## Al1 In2 Mn1 Ti4(112) [P4/mmm]
r²SCAN results
surface energy per unit area: 1.4 J/m^2

## Al2 N3 Na1 Zn1 [Pnnm]
r²SCAN results
ΔEf: -0.9 eV/atom

## Ge1 Ta2 Te6 [R-3m]
r²SCAN+rVV10 results
crystallographic density Dx: 7.85 g/cc
energy above the convex hull of competing phases: 110 meV/atom
atomisation energy per atom: 4.20 eV/atom
total density of states (TDOS) at EF: 0.30 per eV per atom

## Al6 Co1 Fe3 [P4/mmm]
r²SCAN results
crystallographic density Dx: 5.19 g/cc
atomisation energy per atom: 4.31 eV/atom
total density of states (TDOS) at EF: 0.229 per eV per atom

## C9 S1(60-1) [C2/m]
r²SCAN+rVV10 results
surface energy per unit area: 0.2 J/m^2

## Cl3 O3 P1 Sn1(10-1) [C2/m]
r²SCAN results
surface energy per unit area: 0.1 J/m^2

## Ta27Os16C26 [P-3], no spin
r²SCAN results
ΔEf: -0.5 eV/atom

## InSn3Sb [R3m], (10-14) surface
r²SCAN+rVV10 results
surface energy per unit area: 0.7 J/m^2

## Bi1 Ca2 N1 Sr1 [P4/mmm]
r²SCAN results
magnetic moment per atom: 0.0 μ_B/atom

## Fr2 Te1(11-22) [P63/mmc]
r²SCAN+rVV10 results
remark: may be polar
surface energy per unit area: 0.3 J/m^2

## Ba2(VO)3(PF6)F12 [R32], no spin
HSE06 results
ΔEf: -3.1 eV/atom

## C1 Os1 Ta1 [P3m1]
r²SCAN results
cell volume per atom: 13 Å³/atom

## AgPtAuO2 [C2/m]
r²SCAN results
crystallographic density Dx: 12.47 g/cc
energy above the convex hull of competing phases: 45 meV/atom
atomisation energy per atom: 3.90 eV/atom
total density of states (TDOS) at EF: 0.07 per eV per atom

## Cr1 Fe1 La1 Mn1 N4 [Pmm2]
r²SCAN results
ΔEf: -0.8 eV/atom

## Al1 Bi1 Mo2 Nb4(111) [Pmmm]
r²SCAN results
surface energy per unit area: 2.1 J/m^2

## zinc aluminum sulfide [Pc]
r²SCANh results
calculated minimum direct band gap: 4.53 eV
crystallographic density Dx: 2.79 g/cc
energy above the convex hull of competing phases: 7 meV/atom
measured: ZnAl2S4 (wurtzite, P63mc): density = 2.727 g/cm³ (calculated from lattice parameters)

## Ga1 Hf3 In1 Si1 Ta2 [P21/m]
r²SCAN results
K0: 153 GPa

## Cu4 Ni5 V6 [P42/mnm]
r²SCAN results
largest atom-resolved magnetic moment: 1.58 μB
Js: 0.00 T
spin polarization ratio at the Fermi energy (absolute value): 0.00 %
energy gain of the FM state over the most stable alternative spin configuration: -5.4 meV per magnetic atom

## Hf3 S5 [P-1]
r²SCAN+rVV10 results
cell volume per atom: 21 Å³/atom

## Ge4 Sb2 Sn3 Te10 Zn11 [P3m1]
r²SCAN+rVV10 results
cell volume per atom: 28 Å³/atom

## Cu1 Hf1 O5 V1 [P21/c]
r²SCAN results
ΔEf: -2.6 eV/atom

## titanium monoaluminide [Pmma]
r²SCAN results
ΔEf: -0.4 eV/atom
measured: TiAl (P4/mmm): formation enthalpy = -80.2 kJ/mol

## Ru3 Te5 [Cm]
r²SCAN+rVV10 results
crystallographic density Dx: 8.77 g/cc
energy above the convex hull of competing phases: 51 meV/atom
atomisation energy per atom: 4.41 eV/atom
total density of states (TDOS) at EF: 0.12 per eV per atom

## WFe3P2 [Pmn21], (011) surface
r²SCAN results
surface energy per unit area: 2.2 J/m^2

## FeAl2 [Fd-3m], double counting: fixed, bands: r2scan, kelvin: 600
r²SCAN+DMFT at 600 K with a fixed double counting, paramagnetic results
Eg (DMFT, paramagnetic): 0.0 eV
ratio of the DMFT effective mass to the band mass: 1.40
DMFT Sommerfeld coefficient per mole of formula units: 6.3 mJ/(mol K²)
largest long-lived local moment along one axis in paramagnetic DMFT: 0.30 μB
largest DMFT instantaneous local moment m_inst along the spin quantisation axis: 1.66 μB

## F6 O1 Si2 [R-3]
diffusion Monte Carlo on cohesion (with LDA's fixed nodes) results
DMC cohesive energy: 5.35 eV/atom

## CaCu3Ge4O12 [Im-3]
r²SCAN results
crystallographic density Dx: 6.30 g/cc
energy above the convex hull of competing phases: 45 meV/atom
atomisation energy per atom: 4.81 eV/atom

## Ag3 Ge5 P6 [I-43m]
r²SCAN results
ΔEf: -0.1 eV/atom

## Mo1 N4 Yb2 [Fddd]
r²SCAN results
ΔEf: -1.1 eV/atom

## Rb3 S2 Se1 [Immm], start: HSE06
GW (G0W0@HSE06) results
calculated VBM–CBM gap: 4.0 eV

## Cl1 N2 Rb2 [Pmmm]
r²SCAN results
ΔEf: -1.0 eV/atom

## In1 Sb1 Te1 Zn1 [R3m]
r²SCAN+rVV10 results
ΔEf: -0.3 eV/atom